Q: What does PET-OMat-S (machine-learned potential) give for Heusler MgNi2Sn?
A: The longitudinal acoustic velocity (polycrystalline average) is 4.860 km s⁻¹, the transverse wave speed cT in a polycrystalline solid is 2.507 km s⁻¹ and the ΘD (elastic) is 341.6 K.

Q: What does PET-OMat-S (machine-learned potential) give for ZrPtS4 in P2/m, no. 10 (remark: doubtful: it includes the strain energy of another functional's geometry)?
A: The formation energy from the elements is -0.85 eV/atom.

Q: What does HSE03 give for CdMnTe2 in P3m1 (remark: not the ground state)?
A: The largest atomic spin magnetic moment is 4.520 Bohr magnetons.

Task: estimate the vdW-DF-C09 result for Mo4HgPb in C2/m, no. 12 (external pressure of 12 GPa).
Answer: average volume per atom 16.4 A^3/atom

Q: What does PBEsol give for ScSbGe2Te2 in P4mm, no. 99?
A: The average volume per atom is 23.1 A^3/atom.

Q: What does r²SCAN give for Sc3InAlN5 in R3m, no. 160 (+2% equibiaxial strain in (0001))?
A: The average volume per atom is 11.4 A^3/atom.

Q: What does PET-OMat-S (machine-learned potential) give for ordered GaP0.2Sb0.8 in R3m, no. 160?
A: The formation energy from the elements is -0.15 eV/atom.

Task: estimate the r²SCAN result for ordered PbS0.4Se0.6 in R-3m, no. 166 (remark: doubtful).
Answer: average electron effective mass 0.16 m0

Task: estimate the Tersoff (force field) result for CSi9 in I-4, no. 82 (+4.5% shear deformation between [100] and [001]).
Answer: elastic strain energy 8.794 meV per atom and shear stress τ 3.592 GPa

Q: What does PBEsol give for Sr2MnSnO6 in I4/m, no. 87?
A: The average electron effective mass is 0.89 m0.

Q: What does PBE+D3(BJ) give for Al2SeS in P-6m2 (-0.8% biaxial strain in the (0001) plane)?
A: The elastic strain energy is 1.346 meV per atom and the mean in-plane normal stress in the tension-positive convention is -1.027 GPa.

Task: estimate the PBE+D3(BJ) result for MnReS4 in P-1 (-2.25% uniaxial strain along [001]).
Answer: average volume per atom 16.6 A^3/atom

Q: What does r²SCAN give for 4H-SiC in P63mc, no. 186?
A: The average volume per atom is 10.3 A^3/atom.
In the lab, SiC (51-layer polytype, R3m) shows a volume of 10.34 Å³/atom (diffraction).

Q: What does PBE give for BeCd2O3 in Imm2?
A: The mh* (harmonic average over directions) is 0.343 m0.

Q: What does vdW-DF2 give for YScInN3 in P3m1, no. 156 (+1.5% shear deformation between [11-20] and [1-100])?
A: The calculated minimum vertical band gap is 1.826 eV.

Q: What does PBE+D3(BJ) give for TaWS4 in P-6m2, no. 187 (+1% equibiaxial strain in (0001))?
A: The a-axis length is 3.259 Å, the c-axis length is 12.01 Å, the ρ is 7.416 g cm⁻³, the mean distance to the closest neighbouring atom is 2.443 Å, the shortest S–neighbor distance in the first coordination shell is 2.429 Å and the maximum first-shell S–neighbour separation r_max is 2.457 Å.